Compound  Space group  experimental value  Method  Result
Tl<sub>3</sub>NbS<sub>4</sub>  No. 217  optical gap = 2.5 eV (optical transmittance edge)  HSE  calculated direct band gap 3.13 eV
SbAsO<sub>4</sub>  No. 141  -  HSE  calculated direct band gap 3.88 eV
KAgCl<sub>2</sub>  No. 31  -  r²SCAN  calculated direct band gap 3.00 eV
spinel MgSc2Se4  Fd-3m  optical gap = 2.3 eV (a weak edge, below a stronger one near 2.8 eV, at 295 K, from a Tauc plot of absorption, on a powder)  HSE  calculated direct band gap 2.03 eV
cobaltite (CoAsS)  -  -  HSE  calculated direct band gap 2.12 eV
Ag2SrGeS4  I222  -  HSE  calculated direct band gap 1.66 eV
antifluorite Rb<sub>2</sub>O  No. 225  -  rev-vdW-DF2  calculated direct band gap 1.96 eV
K<sub>3</sub>Hg<sub>6</sub>Sn<sub>4</sub>F<sub>23</sub>  No. 12  -  HSE  calculated direct band gap 3.61 eV
Sc7IrCl12  R-3  -  HSE  calculated direct band gap 0.36 eV
CaMn<sub>2</sub>P<sub>2</sub>  No. 164  -  HSE06+D3  calculated direct band gap 2.09 eV; ρ 3.64 g/cm^3
chalcopyrite AgGaSe<sub>2</sub>  -  band gap = 1.8 eV  HSE  calculated direct band gap 1.44 eV
Sr(SCN)<sub>2</sub>  No. 71  -  r²SCAN  calculated direct band gap 3.39 eV
BaGeAs<sub>2</sub>  No. 122  -  HSE  calculated direct band gap 1.01 eV
NaLiCl2  R-3m  -  r2SCAN+rVV10  calculated direct band gap 6.46 eV
Rb<sub>4</sub>BaSb<sub>2</sub>  No. 166  -  HSE  calculated direct band gap 1.21 eV
Na2As2SeS3  P1  -  HSE  calculated direct band gap 2.24 eV
LiBeBO<sub>3</sub>  No. 9  -  HSE  calculated direct band gap 8.53 eV
Cu2HgI4  I-4  Cu2HgI4 (I-42m): band gap = 1.96 eV (film, optical measurement); Cu2HgI4 (α, F-43m): density = 6.116 g/cm³  HSE  calculated direct band gap 1.83 eV; ρ 5.75 g/cm^3; energy relative to the most stable decomposition products -1 meV atom⁻¹
CsBi(SO<sub>4</sub>)<sub>2</sub>  No. 147  -  HSE  calculated direct band gap 6.11 eV
SrCu<sub>2</sub>SiSe<sub>4</sub>  No. 23  -  HSE  calculated direct band gap 1.30 eV
GaSnSbO<sub>6</sub>  No. 149  -  HSE  calculated direct band gap 3.07 eV; ρ 6.83 g/cm^3; energy relative to the most stable decomposition products 54 meV atom⁻¹
VReO<sub>6</sub>  No. 1  -  HSE  calculated direct band gap 2.24 eV
HfSeS  No. 156  -  HSE  calculated direct band gap 2.45 eV
RbSn<sub>2</sub>IBr<sub>4</sub>  No. 140  -  HSE  calculated direct band gap 2.66 eV
ReTc<sub>5</sub>Sn<sub>2</sub>As<sub>12</sub>  No. 111  -  HSE  calculated direct band gap 1.01 eV; calculated E<sub>g</sub> (with SOC) 0.89 eV
BeSiF<sub>6</sub>  No. 44  -  HSE  calculated direct band gap 9.60 eV
Ga8S9  P-3m1  -  r²SCAN  calculated direct band gap 1.09 eV
WSCl4  P-1  -  HSE  calculated direct band gap 2.81 eV
LuScN2  P4/mmm  -  HSE  calculated direct band gap 0.79 eV; ρ 8.29 g/cm^3; energy relative to the most stable decomposition products 46 meV atom⁻¹
La2GeI2  R-3m  -  HSE  calculated direct band gap 0.76 eV
RbKTeSe<sub>2</sub>  No. 36  -  r²SCAN  calculated direct band gap 1.18 eV
BaGaGeH  No. 156  -  HSE  calculated direct band gap 0.87 eV